Hf1 Mg14 Sn1 (#38), neutral Mg vacancy defect (site 5 of 7), pure-element reservoirs, 32-atom supercell by PBE => ΔEf 0.96 eV
(100)-oriented Si1 Sn1 surface (#51), slab thickness 8.6 Å, H-passivated by PET-OMat-S (machine-learned potential) => γ (relative to bulk and molecular H2) 0.178 J/m²
Si8 Ti3 Zr1 (#8) by PBE => average DOS within approximately ±0.4 eV of the Fermi level 0.281 states/eV per atom
AuSbTe2 (R3m), (11-20) surface, 8.3 Å film by PET-OMAD-S (machine-learned potential) => surface formation energy 0.46 J/m²
(010)-oriented Hf1 O4 Ti1 surface (#7), 9.9 Å thick film by PBEsol => calculated band-gap energy 3.05 eV; vs measured: Hf1 O4 Ti1 (orthorhombic, Pbcn): optical gap = 3.42 eV (nanostructure, nanocrystalline sputtered film, allowed indirect transition, optical transmission)
C5 Mo1 Si4 (#156), neutral C-on-Si antisite (site 2 of 4), supercell size: 40 atoms by r2SCAN => average nearest-neighbor outward relaxation at the defect site -0.171 Å, maximum displacement of a host atom from its unrelaxed position 0.202 Å
(001)-oriented Pd1 Te2 surface (#205), 6.8 Å thick film by PBEsol => EA 4.77 eV
(0001)-oriented hexagonal Gd2O3 surface, 17.3 Å thick film by LDA => surface formation energy 1.04 J/m²
Al4Te2SeS (P3m1), Zn substituting for Al (site 2 of 4), 1 in 16 by PBEsol => calculated largest energy gap near the Fermi level 0.665 eV, calculated electronic gap between occupied and empty levels 0.000 eV
Sb2SeTe2 (R3m), sheet, 1 layer by r2SCAN+D3(BJ) => calculated band-gap energy 0.99 eV; vs measured: bulk Sb2SeTe2 (alloy, R-3m): band gap = 0.24 eV (300 K, infrared transmission)
Al2 As3 Ga2 Sb1 (#38), neutral As vacancy defect (site 2 of 2), supercell size: 48 atoms by r2SCAN (remark: doubtful) => calculated largest energy gap near the Fermi level 0.259 eV
Ba2ScTaO6 (Amm2) by r2SCAN (remark: doubtful: it includes the strain energy of another functional's geometry) => enthalpy of formation -3.44 eV per atom
ScAlN2 (P4/mmm), (110) surface, 4.3 Å film by r2SCAN => EA 2.14 eV
Ge1 Si1 Ti2 (#12) by PET-MAD-S 1.6 (machine-learned potential) => bulk modulus K 120 GPa
Al2 N5 Sc3 (#166), neutral Al vacancy defect, pure-element reservoirs, 40-atom supercell by PBE => ΔEf 7.79 eV
L12 Pt3Zn (#221) by LDA (VWN) => average DOS within approximately ±0.2 eV of the Fermi level 0.901 states/eV per atom
In2GaAlO6 (R3), neutral Ga vacancy, 40-atom cell by PBE => average nearest-neighbor outward relaxation at the defect site 0.187 Å, maximum displacement of a host atom from its unrelaxed position 0.310 Å
Cd1 Te1, (110)-oriented film, around 14 angstroms thick, outermost tellurium swapped out for selenium by HSE06@PBE => calculated band-gap energy 1.69 eV
(11-20)-oriented As2 In3 Sb1 surface (#156), 8.8 Å thick film by HSE06 => calculated band-gap energy 1.40 eV
(10-10)-oriented Ge1 Ni2 surface (#194), 3.4 Å thick film by LDA => work function φ 4.63 eV
Br1 O1 V1, Cl substituting for O in a sheet, Cl doping level: 25% by PBE => average DOS within approximately ±0.4 eV of the Fermi level 0.595 states/eV per atom, spin polarisation in the vicinity of the Fermi level 99.01 %, total spin moment per cell 9 Bohr magnetons, largest single-site spin moment (m_max) 2.336 Bohr magnetons
rock-salt ZrN (Fm-3m) by PET-MAD-S 1.6 (machine-learned potential) => Voigt–Reuss–Hill shear modulus 132.2 GPa, VRH-averaged elastic modulus E 327.6 GPa, elastic stiffness c11 477.9 GPa, elastic stiffness c12 75.13 GPa, elastic stiffness c44 99.06 GPa, νH 0.239; vs measured: shear modulus = 157 GPa (cubic rocksalt), Young's modulus = 510 GPa (fcc), C11 = 471 GPa (rock salt), C12 = 88 GPa (rock salt), C44 = 138 GPa (rock salt), Poisson's ratio = 0.26
Ba2AlSb (Amm2) by PET-OMat-S (machine-learned potential) => lowest q = 0 optical phonon frequency ν_opt (minus sign if imaginary) 66.90 cm⁻¹
C3 Ta4 (#160), neutral Ta vacancy defect (site 4 of 4), supercell size: 28 atoms by PBEsol => average DOS within approximately ±0.4 eV of the Fermi level 0.387 states/eV per atom